Simulation summary

Formula & Symmetry & measured & Theory & Volume [Å³/atom] \\
\hline
forsterite (Mg2SiO4) & Pnma & volume = 10.34 Å³/atom (diffraction) & DFT (r2SCAN) & 10.3 \\
Sr$_3$TeO$_6$ & P2$_1$/c & Sr3TeO6 (P-1): volume = 14.36 Å³/atom (296 K, diffraction) & r2SCAN+rVV10 & 14.7 \\